DFT results

Experiment gives undoped CaF2 (Fm-3m) a band gap of 12.0 eV. At the GAM level, Nb substituting for Ca in cubic CaF₂ (sublattice concentration 1/8) shows a calculated maximum gap around the Fermi energy of 5.732 eV and a calculated energy of the lowest unoccupied state relative to the highest occupied state of 0.000 eV.
According to DFT-r2SCAN, P substituting for Sn (6-fold site) in a sheet of Sn2O3 (1 in 12) (remark: doubtful) has a net μ_spin per cell of 0.333 μ_B and a largest local spin magnetic moment μ_spin of 0.012 μ_B.
At the SCAN level, the (010) face of aluminum niobium oxide (AlNbO₄) (space group P2₁2₁2) (9.9 Å thick) shows an ionization energy of 6.87 eV.
At the MACE-MPA-0 (machine-learned potential) level, MnFe2CoNi2 (space group P4/mmm) shows a formation energy of -0.01 eV/atom.
According to DFT-PBEsol, InBiS2 (space group R-3m) has a calculated electronic band gap of 0.00 eV.
According to r²SCANh, a neutral Re interstitial in MgAcReO6 (space group P312) (27-atom cell) (remark: doubtful) has a calculated maximum gap around the Fermi energy of 1.070 eV.
According to HSE06+D3(BJ), As substituting for Se (site 3 of 7) in ordered In₀.₂₅Ga₀.₇₅Se₀.₈₇₅S₀.₁₂₅ (space group P3m1) (sublattice concentration 1/21) (remark: doubtful) has a net μ_spin per cell of 1 μ_B.
According to DFT-r2SCAN, Zn substituting for Al in intermetallic Nb₄Al₃ (space group Cmmm) (sublattice concentration 1/12) has a unit cell dimension a of 5.182 Å, a unit-cell parameter b of 8.952 Å, a c of 5.037 Å, an average distance from the dopant site to its 12 nearest neighbors of 2.806 Å and a ΔV/V (per-atom volumes) of -0.350 %.
At the MS-PBEl level, the (111) face of rubidium tungsten bromide (Rb₂WBr₆) (space group Fm3̄m) (17.9 Å thick) shows a D(E) averaged from about 0.2 eV below to about 0.2 eV above E_F of 1.313 states/eV per atom.
At the DFT-r2SCAN level, the (010) surface of Hf2Nb2CN2 (space group Imm2) (6.7 Å film) shows an average nearest-neighbor distance of 2.157 Å, a z_max − z_min of the slab's atomic positions of 4.796 Å and a shortest nearest-neighbor distance of 2.062 Å.
According to DFT-r2SCAN, the (101̄0) face of scandium sulfide (ScS) (space group P6₃/mmc) (9.2 Å thick) has an E_vac − E_F of 3.59 eV.
At the HISS level, the (001) surface of AmI2 (space group P21/c) (15.2 Å film) shows a CBM depth below vacuum of 2.27 eV.
At the MACE-MPA-0 (machine-learned potential) level, the (100) face of lanthanum palladium antimonide (LaPd₂Sb₂) (space group P4/nmm) (9.3 Å thick) shows a specific surface energy of 0.68 J m⁻².
At the SOGGA level, the (010) surface of CuGeNO (space group Pmc21) (6.7 Å film) shows an ionization energy of 5.26 eV.
At the DFT-HSE06 level, the (100) face of potassium phosphide (KP) (space group P2₁2₁2₁) (6.0 Å thick) shows a calculated electronic band gap of 1.45 eV.
According to r²SCAN+rVV10, a neutral Pd vacancy (12-fold site) in CaYPd8B2 (space group P-31m) (36-atom cell) has a D(E) averaged from about 0.4 eV below to about 0.4 eV above E_F of 0.290 states/eV per atom.
According to PBEsol+DMFT, Zn substituting for Pt in L12 Fe₃Pt (doped with 25% zinc) has a largest long-lived d-shell local moment in the paramagnetic state of 1.842 μ_B and a largest unscreened (instantaneous) d-shell local moment of 2.412 μ_B.
At the DFT-PBEsol level, niobium vanadium oxide (NbV₃O₁₀) (space group Pm) (remark: doubtful: it includes the strain energy of another functional's geometry) shows an alloy formation enthalpy from the Pmmn parent compounds V₂O₅ and Nb₂O₅ of 16.66 meV per atom.
At the DFT-r2SCAN level, a neutral B interstitial in SrMg8Ir4 (space group I4/mmm) (52-atom cell) (remark: doubtful: the cells may differ in a second way, such as a distortion that only some of them made, so their differences needn't come from the stated change) shows a D(E) averaged from about 0.4 eV below to about 0.4 eV above E_F of 0.538 states/eV per atom.
According to PET-MAD-S 1.6 (machine-learned potential), intermetallic MgSc₂Sn₂(100) surface (space group P4/mbm) (3.7 Å thick) has a specific surface energy of 1.20 J m⁻².
At the DFT-HSE06 level, strontium gallium fluoride (SrGaF₅) (space group C2/c) shows a cell volume per atom of 15.8 Å^3/atom.
At the DD-r²SCANH level, a neutral Nb-on-La antisite (site 2 of 2) in sodium lanthanum niobium oxide (NaLa₂NbO₆) (space group R3) (simulation box of 30 atoms) shows a calculated energy of the lowest unoccupied state relative to the highest occupied state of 2.695 eV.
At the DFT-r2SCAN level, a neutral Ga monovacancy (next to 6 Ga) in intermetallic Zn₃Ga₅ (space group R3̄m) (simulation box of 32 atoms) shows a mean outward relaxation of the nearest neighbours around the defect of -0.081 Å and a maximum host-atom displacement of 0.263 Å.
At the DFT-HSE06 level, the (110) surface of Ru2CoNi2Al5 (space group P4mm) (8.3 Å film) shows a calculated electronic band gap of 0.00 eV.
According to MACE-MPA-0 (machine-learned potential), PdPtPTe₃ (space group C2/m) has a shear modulus (VRH average) of 19.79 GPa, a Young's modulus (Voigt–Reuss–Hill average) of 51.25 GPa, a frequency of the highest optical mode at Γ in the computed cell of 250.1 cm-1, an alloy formation enthalpy from the P3̄m1 parent compounds Pd₂PTe₃ and Pt₂PTe₃ of 2.133 meV per atom, a VRH Poisson's ratio of 0.295 and a longitudinal acoustic velocity (polycrystalline average) of 2.898 km s⁻¹.
According to PET-OMat-S+D3(BJ) (machine-learned potential), MgCd4SeTe4 (space group Cm) has a shear modulus (VRH average) of 12.28 GPa, a Young's modulus (Voigt–Reuss–Hill average) of 33.50 GPa and a VRH Poisson's ratio of 0.364.
According to DFT-HSE06, ordered Sc₂In₀.₅Al₀.₅(112̄0) surface (space group P6̄m2) (4.9 Å thick) has a D(E) averaged from about 0.2 eV below to about 0.2 eV above E_F of 1.286 states/eV per atom.
According to r²SCAN+rVV10, Ge₂Si₂C(010) surface (space group Cm) (7.2 Å thick) has a specific surface energy of 1.51 J m⁻².
At the DFT (LDA) level, intermetallic TiNi₅Cu₂(100) surface (space group I4/mmm) (3.6 Å thick) shows an E_vac − E_F of 4.63 eV.
At the PET-OMat-S (machine-learned potential) level, intermetallic Ru₃Pt₅ (space group P4/mmm) shows a formation energy of 0.02 eV/atom.
According to DFT-r2SCAN, half-Heusler ZrNiGe(110) surface (space group F4̄3m) (10.3 Å thick) has an E_vac − E_F of 3.93 eV.
According to DFT-HSE06, intermetallic Ta₅W₄Al(101) surface (space group P4/mmm) (9.6 Å thick) (remark: doubtful: it includes the strain energy of another functional's geometry) has a specific surface energy of 3.46 J m⁻².